optB86b-vdW gives Lu4BiO4I (P2/m) a cell volume per atom of 18.3 Å³ per atom.
r2SCAN meta-GGA predicts that Ba₂TbNbO₆ (I4/m) has a cell volume per atom of 15.2 Å³ per atom. In experiments on it, the volume is 15.19 Å³/atom (diffraction).
DFT (PBE) gives LaPt₂O₄ (I4₁/a) a cell volume per atom of 13.5 Å³ per atom.
r2SCAN+rVV10 gives Hg2PtBr6 (P-1) a cell volume per atom of 28.4 Å³ per atom.
DFT (PBE) predicts that KMnCrCl₆ (Pc) has a cell volume per atom of 24.8 Å³ per atom.
r2SCAN meta-GGA gives CsAuSb (Cmce) a cell volume per atom of 39.3 Å³ per atom.
r2SCAN+rVV10 gives HgHfSe2 (P-3m1) a cell volume per atom of 26.4 Å³ per atom.
r2SCAN meta-GGA gives CsI (Fm3̄m) a cell volume per atom of 59.0 Å³ per atom. When CsI (Pm-3m) is measured, the volume is 47.62 Å³/atom (diffraction).